DFT results

compound	symmetry	case	experimental value	method	remark	result
(110)-oriented Pb2Sn2S3Se surface	P4mm	11.7 Å film	-	HSE06	-	theoretical energy band gap 1.82 eV
Sn6PbGeSi4	C222	-	-	PET-OMat-S (machine-learned potential)	-	enthalpy of formation 0.17 eV atom⁻¹
ThNiAl	P31m	point defect Ge_Al, 1 in 9	-	HSE06	-	substitutional energy -0.29 eV
MgZnSe2	P3m1	-	-	LDA	-	theoretical largest eigenvalue gap in the neighborhood of the Fermi level 1.709 eV; theoretical ε(lowest unoccupied) − ε(highest occupied) 1.709 eV
1T-titanium diselenide	-	point defect Lu_Ti, 5.56% Lu	-	r2SCAN+D3(BJ)	-	a-axis length 3.560 angstrom; cell parameter along the c axis 6.019 angstrom; ⟨d_NN⟩ (dopant site, 6-fold coordination) 2.700 angstrom; ΔV_atom/V_atom 1.119 %
Ce2Pd2Cd	P4/mbm	-	a = 7.779, c = 3.933 Å (X-ray diffraction)	PBEsol	-	a-axis length 7.672 angstrom; cell parameter along the c axis 3.764 angstrom; volumetric mass density 9.078 g/cm³; average nearest-neighbor distance ⟨d_NN⟩ 2.873 angstrom; shortest interatomic distance 2.832 angstrom
La2InGaO6	C2/m	-	-	HSE06	-	theoretical energy band gap 4.80 eV
magnesium indium selenide (MgIn2Se4)	I-42m	(101) facet, 20.7 Å film	-	r2SCAN	-	ionization energy 6.17 eV
MgCd4O5	I-4	point defect N_O (next to 4 Cd), 1 in 20	-	r2SCAN	-	M_tot per cell 1 μ_B; largest local magnetic moment (spin contribution) 0.472 μ_B
(010)-oriented double perovskite La2ZnIrO6 surface	-	8.6 Å film	-	r2SCAN+D3(BJ)	-	E_surf 1.62 J/m^2
Ag4BiSb	F-43m	neutral Ag vacancy, 24-atom cell, from the pure elements	-	PBEsol	doubtful	defect formation enthalpy ΔH_f 0.63 eV
Mo3S5Te	-	point defect Se_S (site 3 of 5) in a sheet, 1 in 15	-	r2SCAN+D3(BJ)	doubtful	CBM depth below vacuum 3.83 eV